DFT results

- Lu2Mn3NiSn4 (space group C222): LDA magnetic moment 0.69 μB per atom
- HfTa2Nb3N6 (space group P-6m2): PBEsol elastic constant C33 649.6 GPa, elastic constant C44 191.8 GPa, Poisson's ratio (Hill average) 0.250, longitudinal speed of sound in a polycrystal 7.159 km/s, transverse speed of sound in a polycrystal 4.134 km/s, elastic Debye temperature 622.5 K
- strontium lutetium oxide (space group Fd-3m): r2SCAN formation energy -3.60 eV per atom
- Ti4GaIn (space group P-6m2): r2SCAN lowest optical phonon at the zone centre (negative if imaginary) 75.26 cm⁻¹
- YLi4Ag (space group F-43m): r2SCAN lowest optical phonon at the zone centre (negative if imaginary) 71.72 cm⁻¹
- h-magnesium monoxide, external pressure of 2 GPa: PBEsol+D3 volume 10.8 Å³ per atom; vs measured: MgO (Fm-3m) at ambient pressure: volume 9.34 Å³/atom (diffraction)
- InScY4Sb6 (space group Cm): r2SCAN lowest optical phonon at the zone centre (negative if imaginary) 30.66 cm⁻¹
- YMg2SbO6 (space group R3): r2SCAN formation energy -2.74 eV per atom
- Pb2Sn2HgS5 (space group Cm), biaxial ε∥ = +0.75%, (010) plane: r2SCAN volume 26.1 Å³ per atom
- Cu4TiTe4 (space group I-42m), +1.5% axial strain along [110] at fixed cross-section: r2SCAN lowest optical phonon at the zone centre (negative if imaginary) 63.84 cm⁻¹, mean electronic relative permittivity 11.69, long-wavelength refractive index (mean over directions) 3.420
- Ca2Au3Ga (space group Pmm2): MS0 (remark: doubtful: it relaxed to a cell whose proportions differ from the given one's by over 8%) volume 22.5 Å³ per atom
- Sc2PbSnO6 (space group R3), +3% biaxial strain in the (0001) plane: SG4 energy relative to the unstrained cell 20.00 meV/atom, mean in-plane stress, positive in tension 8.358 GPa